Within PET-OMAD-S (machine-learned potential), In7N3Sb4 (space group No. 146) (remark: without LO-TO splitting) is found to have a top optical phonon of 477 cm⁻¹. chalcopyrite CuGaSe2 (space group I-42d) (+2.25% biaxial strain in the (110) plane) was studied in HSEsol, where its calculated band gap equals 1.3 eV. When unstrained CuGaSe2 (I-42d) is measured, the band gap is 1.7 eV (experimental value quoted from Samanta). Within PET-MAD-S 1.6 (machine-learned potential), TaPbSe2 (space group P-6m2) is found to have a volume of 25 Å³ per atom. In the lab, it shows a volume of 23.96 Å³/atom (diffraction). LaRbO2 (space group No. 166) was studied in PBEsol, where its hole mass (harmonic mean over directions) equals 1.248 m_e. Within PBEsol, Hf3TiIr4 (space group Imm2) is found to have a lowest optical phonon at the zone centre (negative if imaginary) of 68.05 cm⁻¹. Within DD-RSH-CAM, AlInZnS4 (space group No. 82) (ε_biax = +1.5% in the (100) plane) is found to have a calculated smallest direct gap of 3.850 eV. Within GFN1-xTB (tight binding), PbSi3CGe3 (space group No. 160) is found to have a lowest optical phonon at the zone centre (negative if imaginary) of 42.48 cm⁻¹. Within PBEsol, TaGaO4 (space group No. 109) is found to have a calculated smallest direct gap of 2.352 eV. Within r2SCAN+D3(BJ), CuH2N (space group No. 113) (remark: doubtful) is found to have a lattice constant c of 4.867 Å. Y2O2Te (space group No. 164) was studied in PBEsol, where its mean electron mass equals 0.61 electron masses. Within r2SCAN, ordered Cd1.5Zn0.5Au (space group No. 123) is found to have a volume of 19 Å³ per atom. GaSnAgF6 (space group No. 149) (lattice parameters set to NaSnGaF6 values) was studied in r2SCAN, where its lowest optical phonon at the zone centre (negative if imaginary) equals -85.96 cm⁻¹, its mean electronic relative permittivity equals 3.005, its long-wavelength refractive index (mean over directions) equals 1.733 and its birefringence (extraordinary less ordinary index) equals 0.004.